Simulation summary

1. Cs in Fm-3m: GGA-PBEsol computed electronic band gap 0.0 eV [experiment: Cs (phase not stated): band gap = 0 eV (metallic, no gap)]
2. TiNbSi2 in Immm, (100) surface, 7.1 Å film: GGA-PBEsol computed electronic band gap 0.0 eV
3. TiSiN2O in Cc: GGA-PBEsol computed electronic band gap 2.5 eV
4. AuGa2, (111) film, about 7 Å thick, with Al for the outermost Ga: r²SCAN computed electronic band gap 0.0 eV
5. PbSnSTe in R3m, (11-20) surface plane, 8.8 Å film: HSE computed electronic band gap 1.5 eV
6. Ag2NiSn in Pmn21, (100) surface plane, 4.6 Å film: vdW-DF-C09 computed electronic band gap 0.0 eV
7. zincblende SiC, (110) surface plane, 4.6 Å film, hydrogen-capped: PBE+D3(BJ) computed electronic band gap 2.7 eV [experiment: bulk SiC (3C, F-43m): band gap = 2.2 eV (bulk)]
8. CdZnSnO4 in Imma: mBJ computed electronic band gap 2.1 eV
9. BeFeNiSi in F-43m: GGA-PBEsol computed electronic band gap 0.0 eV
10. rhombohedral WS2, two-dimensional (2D) nanosheet, 1 layer: HSE06@PBE computed electronic band gap 2.4 eV [experiment: WS2 (R3m): optical gap = 2.02 eV (film, 1 layer, photoluminescence band centre)]
11. TiV4Si3 in I4/mcm, (101) surface plane, 4.2 Å film: LDA computed electronic band gap 0.0 eV
12. MnS2 in Pa-3: r²SCAN computed electronic band gap 0.0 eV